DFT results

r2SCAN gives Zn substituting for Fe in FeCo3PtNi3 in R-3m (1 in 4) a lattice parameter a of 5.056 Å, a lattice parameter c of 12.49 Å, an average of the 12 shortest interatomic distances from the doping site of 2.564 Å and a change in cell volume per atom of 0.205 %.
Experiment gives undoped SrTaNO2 (alloy, I4/mcm) a band gap of 2.11 eV. DD-RSH-CAM gives a neutral vacant tantalum site (Va_Ta) in SrTaNO2 in P4mm (supercell size: 30 atoms) (remark: doubtful) a theoretical widest band gap in the vicinity of the Fermi level of 1.859 eV and a total spin magnetic moment of the cell of 1 μ_B.
PBEsol predicts that a neutral tantalum-on-titanium antisite defect (Ta_Ti) (site 3 of 3) in Ti3Ta4SiC4 in P3m1 (supercell size: 48 atoms) has a N(E) within ~0.4 eV of EF of 0.487 states/eV per atom.
PET-OMat-S (machine-learned potential) predicts that a neutral vacant palladium site (Va_Pd) in V6RuPd in Pm-3 (32-atom simulation cell, with respect to the elemental phases) has a defect formation enthalpy ΔHf of 3.4 eV.
r2SCAN+SOC gives substitutional gold on the molybdenum site (Au_Mo) (site 2 of 2) in MoN in P63/mmc (substituted fraction x = 1/16) (remark: doubtful: it includes the strain energy of another functional's geometry) a ΔE_sub of 5.6 eV.
PBEsol gives Pd5Sn in Cmmm a Debye temperature from elastic constants of 287.2 K.
MACE-MPA-0+D3(BJ) (machine-learned potential) gives Be2HgZnTe2Se2 in Cm a ΔHf of -0.3 eV atom⁻¹.
HISS predicts that the (010) surface of NbCoP in Pnma (5.4 Å film) has a WF of 4.5 eV.
HSE06 predicts that a (001) slab of Co2Ni (approx. thickness: 10 Å, orientation: {100} (parent cubic basis), substitution: Rh for outermost Co) has a highest spin magnetic moment among all atomic sites of 2.180 μ_B.
r2SCAN+rVV10 gives the (11-20) facet of VCo2NiSi5 in P3m1 (5.6-Å-thick slab) (remark: doubtful: the cells may differ in a second way, such as a distortion that only some of them made, so their differences needn't come from the stated change) a N(E) within ~0.2 eV of EF of 0.588 states/eV per atom.
HSE06 gives the (110) facet of CaYAgAl in F-43m (5.1-Å-thick slab) a N(E) within ~0.2 eV of EF of 0.729 states/eV per atom.
r2SCAN predicts that the (10-10) facet of Cs2CaCdI6 in P-3m1 (21.4-Å-thick slab) has an electron affinity (EA) of 2.8 eV.
r2SCAN+rVV10 predicts that substitutional cadmium on the chromium site (Cd_Cr) in A15 Cr3Si (substituted fraction x = 1/24) has a ΔE_sub of 4.0 eV.
HSE06 gives a neutral palladium-on-scandium antisite defect (Pd_Sc) (next to 8 Pd and 6 Sc) in Sc4IrPd3 in P4/mmm (32-atom simulation cell, with respect to the elemental phases) (remark: doubtful: it includes the strain energy of another functional's geometry) a defect formation enthalpy ΔHf of 0.4 eV.
HSE06 predicts that a (100) film of Pt3Ni (about 8 Å thick, with W for the outermost Ni) (remark: doubtful: a missing or small moment may come from starting with too little spin, or none) has a N(E) within ~0.2 eV of EF of 0.664 states/eV per atom.
MACE-MPA-0 (machine-learned potential) predicts that the (001) facet of V4Pd5 in I4/mmm (7.4-Å-thick slab) has a surface energy per unit area of 1.7 J/m^2.